First-principles data

Compound  Symmetry  Case  Method  Remark  Result  expt.
Th2N2BrCl  P21/m  +1.5% biaxial strain in the (001) plane  DFT-r2SCAN  doubtful  harmonic average of the effective mass of holes over crystal directions 1.149 mₑ  -
HfSnGeSi₃N₈  Pm  under an applied pressure of 3 GPa  DFT-PBE  -  average volume per atom 13 Å³/atom  -
Mg3SSeTe  P3m1  -  DFT (LDA)  -  computed VBM–CBM gap 1.5 eV  -
NbMo₂CrN₄  P2/m  -  DFT-PBEsol  doubtful  maximum local spin moment 0.346 μB  -
BaPb2Sn3O9  P4/mmm  -  DFT-PBEsol  -  electron band mass 0.22 mₑ  -
TaVO₄  I4₁md  -  DFT-PBEsol  -  D_calc 7.534 g/cm3; average distance from each atom to its closest neighbor 1.970 Å; unit cell dimension a 6.627 Å; unit-cell edge length c 5.941 Å; average distance from the V site to its 6 nearest neighbors 1.989 Å  -
TaMo₃  Pm3̄n  -  MACE-MPA-0 (machine-learned potential)  -  average volume per atom 17 Å³/atom  -
Zn₄SnSiO₈  I4̄  (110) in-plane biaxial strain of -1.5%, no out-of-plane cell relaxation  rigid-ion Morse (force field)  -  softest optical mode frequency at q = 0 (negative if unstable) 88.54 cm-1  -
fluorite-type silica  Fm3̄m  -  PBE0@PBE  -  computed Eg (direct) 4.353 eV  SiO2 (P42/mnm): optical gap = 8.75 eV (single crystal, 290 K, optical absorption threshold)
monoclinic ZrO2  P21/c  -  PBE0@PBE  -  computed VBM–CBM gap 6.3 eV  band gap = 5.5 eV
Ge2CO2  I-4m2  -1% biaxial strain in the (001) plane  PBE+D3(BJ)  -  unit cell dimension a 3.100 Å; unit-cell edge length c 12.59 Å; D_calc 5.197 g/cm3; average distance from each atom to its closest neighbor 1.840 Å; d_min(O–first shell) 1.817 Å; longest O–neighbour distance in the first coordination sphere 1.817 Å  -
ordered Zr₀.₅Ti₀.₅N  P4/mmm  (100) in-plane biaxial strain of +1.5%  vdW-DF2  -  electronic DOS in a window of about ±0.2 eV centered on the Fermi energy 0.444 states/eV per atom; average Fermi velocity 6.793 10⁵ m/s  -